DFT results

## the aqueous equilibrium [Co(H2O)6]³⁺ + C4H4O6²⁻ ⇌ [Co(C4H4O6)(H2O)4]⁺ + 2 H2O, ligand, in any protonation state: L-tartrate
PBE0-D3(BJ)/SMD//B3LYP-D4 with no outer waters results
remark: the same calculation in ωB97M-V/SMD missed its lab check; the method's mean absolute error on like measurements is 8.8 log units
log10 of the association constant at 25 °C: 28.3

## SiI⁺ formation from gas-phase SiHI (e⁻ + SiHI → SiI⁺ + H + 2e⁻)
B2GP-PLYP-D3(BJ)//ωB97X-D3(BJ) results
remark: not checked against measurements
thermochemical onset at 0 K: 10.10 eV

## *CF2 → *CF + *F on Ru(0001) predosed with carbon to 3.9 atoms nm⁻², simulation cell of 1.02 nm² in the surface plane
harmonic transition-state theory on optB88-vdW//rev-vdW-DF2 results
remark: the same calculation in rev-vdW-DF2 missed its lab check on clean surfaces' barriers; the search may have missed a lower arrangement of the layer
lg(k_fwd/s⁻¹) at 200 °C: 10.6
lg(k_fwd/s⁻¹) at 300 °C: 11.0
lg(k_fwd/s⁻¹) at 400 °C: 11.2
log₁₀(k_−1/s⁻¹), reverse step, per site with θ = 1 for each reacting adsorbate, T = 300 °C: 5.3

## gas-phase reaction NbH3Cp2 → NbH3Cp + Cp
ωB97M(2)//PBE0-D3(BJ) results
remark: not checked against measurements
ΔH_rxn at 298 K: 496.5 kJ/mol

## LaRh3 in P6_3/mmc, hexagonal, relaxed using the r2SCAN functional
LAK + Boltzmann transport with a constant relaxation time results
remark: the same calculation in r2SCAN missed its lab check on Hall coefficients for a constant mean free path
ordinary RH (B ∥ a, B → 0, 295 K): -2.21 ×10⁻¹⁰ m³/C
weak-field ordinary Hall constant at 295 K for a c-axis field (positive if hole-like): 1.50 ×10⁻¹⁰ m³/C
direction-averaged ordinary low-field Hall coefficient RH at 295 K (negative for electrons): -0.975 ×10⁻¹⁰ m³/C

## SiMe3F adsorbed on bare CoSi2(111), ending in a Si-Co-Si trilayer, coverage 0.91 per nm², intact
r2SCAN+rVV10 results
shortest adsorbate-surface F(ads)···Si(surf) contact (non-bonded): 3.35 Å

## Hf-N bond-breaking reaction in wet etching of an oxidized hafnium nitride surface (modeled as the cluster Hf(OH)3-NHHf(OH)3) by aqueous HF, plus 3 explicit H2O, etchant conc. 1 M, route beginning with attachment of the incoming group to the metal
ωB97M-V/C-PCM//B3LYP-D4 results
remark: this method missed its lab check; includes the metal's uptake of water; the metal may hold too few waters; forms with a further bridge, which can be much lower, were left out
G_rel of the reactant complex (RC) at 25 °C, with the infinitely separated reactants set to zero: -177.8 kJ/mol
free energy of the Hf–F bond-forming transition state TS1 relative to the isolated reactants at 25 °C: -166.0 kJ/mol
G(intermediate) − G(separated reactants) at 25 °C (bond intact, new non-aqua ligand on the metal): -217.6 kJ/mol
ΔG of the product complex vs. separated reactants (25 °C): -285.9 kJ/mol

## baddeleyite-type HfO2, point defect W_{Hf}, q = +2
r2SCAN meta-GGA results
remark: such values missed their lab check
O 1s BE shift vs. defect-free bulk in the initial-state approximation (single atom 2.2 Å from the defect centre, higher-valued of 2 environments at this distance): 0.87 eV
O 1s EB(defective) − EB(pristine) in the initial-state picture for an atom 3.6 Å from the defect centre: 0.36 eV

## the reaction Ni(EtCp)2(g) + 2 SiH4(g) → NiSi2(s) + 2 cyclo[C(CCH2)CHCHCHCH](g) + 7 H2(g)
rev-vdW-DF2 results
remark: this method missed its lab check, putting depositions too far uphill
electronic reaction energy ΔEr: 3.81 eV
ΔrG at 200 °C, pi = 1 bar for every gas: -0.66 eV
ΔrG at 300 °C, pi = 1 bar for every gas: -1.41 eV
ΔrG at 400 °C, pi = 1 bar for every gas: -2.17 eV

## MgO in Fm-3m, recoiling O atom, bonded to 6 Mg, 184-atom cell at 0 K, kicked about 3° off [211], 33° from pointing at a bonded neighbour, on a line that passes 1.1 Å from the Mg atom 1.8 Å ahead, one trajectory after a recoil of 74 eV
HSE06 on r2SCAN geometries results
remark: not checked against measurements; the pseudopotentials are a few % off in the closest collision
maximum potential energy along the trajectory relative to the perfect crystal: 50.67 eV

## cristobalite-like GeSe2 in I-42d, Si on Ge's site
r2SCAN+rVV10 results
Q_Bader(Si), q = 0: 2.24 e

## TiB2 in P6/mmm, Cu on Ti's site
optB86b-vdW on r2SCAN geometries results
remark: not checked against measurements; may not be converged with the cell's size
heat of solution of copper (references: bulk Cu and bulk Ti): 5.07 eV

## Si42C10O64 model of amorphous silicon oxycarbide containing 9 at.% carbon and no hydrogen, one Ne atom
transition-state theory on r2SCAN+rVV10 results
remark: not checked against measurements; the glass is a bond-switching model; uncertain by an order of magnitude or more; a real film may be far more permeable; in some cells the top is approximate, as no saddle converged
decadic logarithm of the gas permeability coefficient in mol/(m s Pa), low-concentration limit, 25 °C, median of 5 model cells: -16.5
decadic logarithm of the gas permeability coefficient in mol/(m s Pa), low-concentration limit, 200 °C, median of 5 model cells: -15.4
decadic logarithm of the gas permeability coefficient in mol/(m s Pa), low-concentration limit, 400 °C, median of 5 model cells: -14.9
decadic logarithm of the gas permeability coefficient in mol/(m s Pa), low-concentration limit, 900 °C, median of 5 model cells: -14.2

## atomic I adsorbed on Al-terminated θ-CuAl2(001) precovered with 10.9 F per nm², simulation cell of 1.46 nm² in the surface plane
rev-vdW-DF2 results
remark: the surface itself rearranges; the layer has a lower arrangement that the search missed; the search may have missed a lower arrangement of the layer; may include a further rebuilding of the surface
smallest bond length between I of the adsorbate and Al of the surface: 2.58 Å

## a-In–Ga–Zn–O with cation ratio In:Ga:Zn = 10:1:1, In atom (bonded to 6 O; to 5 O without the defect; 2.68 Å from the defect) at interstitial H (charge -1; as a hydroxyl; nearest metals Zn at 2.5 Å, In at 2.6 Å, In at 2.7 Å, In at 3.4 Å and In at 3.6 Å)
HSE06 on r2SCAN geometries results
remark: such values missed their lab check, which had only other elements; a learned potential made the glass; it may ionize in a larger cell; metals trap two of the electrons, and in HSE06 such forms are almost never as stable as charge +1; includes a lasting rearrangement of the glass
indium-115 quadrupolar coupling C_Q: -311 MHz

## Si(100)-(2×1), with one H on each dimer atom, reaction Si-H* + GaMe3 → Si-GaMe2* + CH4 (ligand exchange on a hydrogen-ended surface), 1.18 nm² cell
transition-state theory on ωB97M-V//r2SCAN+rVV10 results
remark: not checked against measurements
common logarithm of the barrier-crossing frequency per free site, in s⁻¹, from the gas at 1 Torr and 100 °C: -12.5
common logarithm of the barrier-crossing frequency per free site, in s⁻¹, from the gas at 1 Torr and 200 °C: -9.8
common logarithm of the barrier-crossing frequency per free site, in s⁻¹, from the gas at 1 Torr and 300 °C: -8.0
common logarithm of the barrier-crossing frequency per free site, in s⁻¹, from the gas at 1 Torr and 400 °C: -6.7
log10 of the surface reaction rate constant in s⁻¹, starting from the adsorbed state, at 100 °C: -6.0
log10 of the surface reaction rate constant in s⁻¹, starting from the adsorbed state, at 200 °C: -2.1

## Mo in Im-3m, cubic, point defect Re_{Mo}
r2SCAN meta-GGA results
Ω_rel (supercell size: 216 sites): -0.9 Å³
separation between the defect atom and its nearest Mo neighbour: 2.73 Å
QTAIM charge of the Re defect atom: -0.83 e

## wurtzite-type AlN with erbium substituted on 33.3% of the cation sites, fully relaxed Al32Er16N48 supercell, one special quasi-random structure
r2SCAN+rVV10 results
ε11^S (static, ⊥ c): 9.80
static dielectric constant along c at fixed strain: 12.82

## ZrO2 in the polar orthorhombic Pca2_1 structure with Ce replacing 6.25% of the cations, the dopants filling adjacent (001) cation planes of the polar phase in turn, mechanically free, Zr30Ce2O64 cell, monodomain, long axis as 1, polarization as 3, sign of P taken from the fluorite reference
r2SCAN+rVV10 results
remark: not checked against measurements
elastic stiffness C44: 85 GPa
elastic stiffness C55: 84 GPa
elastic stiffness C66: 119 GPa

## trigonal SrGe2
GGA-PBEsol results
length of lattice vector a: 4.111 Å
lattice parameter c: 5.059 Å
measured: a = 4.104, c = 5.165 Å (diffraction)

## the gas-phase dissociative electron attachment e⁻ + SnHI2 → SnI2⁻ + H
ωB97M-V//ωB97X-D3(BJ) results
remark: not checked against measurements
thermochemical onset at 0 K: -0.69 eV

## β-Si3N4 in P63/m, Ti on Si's site next to a vacancy of N, charge -2, spin 1/2, on the N site with 3 Si at a mean 1.74 Å, about Cs symmetry, nucleus: Si with 3 N at 1.78 to 1.81 Å, 2.57 Å from the atom with the most spin, mean of 2 alike
PBEsol on HSE06 geometries results
remark: the isotropic part lacks core polarization
isotropic HFCC of ²⁹Si: 56.4 MHz
b(²⁹Si) (A∥ = a + 2b): -2.73 MHz

## reaction Ti(CH3CH(CH3)OH)N* → TiN* + CH3CH(CH3)OH* on N/Ti-terminated TiN(100)
r2SCAN+rVV10//rev-vdW-DF2 results
remark: this method puts whole depositions too far uphill
reaction energy relative to isolated adsorbed species, without coadsorbate interactions: 0.47 eV

## wurtzite AlN in P63mc, H on N's site, charge -1, 1 unpaired electron, H relaxed off the site, like an interstitial beside a vacancy, no free-carrier scattering, 1e20 defects/cm³
r2SCAN + T-matrix and Boltzmann transport results
remark: this method missed its lab check on dopants that give free carriers; leaves out scattering by the defect's spin or reorientation; the change in the bonds probably reaches beyond the atoms calculated
⟨τph-def⁻¹⟩ at 2 THz (mass difference only): 0.024 ns⁻¹
⟨τph-def⁻¹⟩ at 3 THz (mass difference only): 0.12 ns⁻¹
⟨τph-def⁻¹⟩ at 4 THz (mass difference only): 0.35 ns⁻¹
⟨τph-def⁻¹⟩ at 6 THz (mass difference only): 1.6 ns⁻¹
⟨τph-def⁻¹⟩ at 8 THz (mass difference only): 7.4 ns⁻¹
⟨τph-def⁻¹⟩ at 12 THz (mass difference only): 6.0 ns⁻¹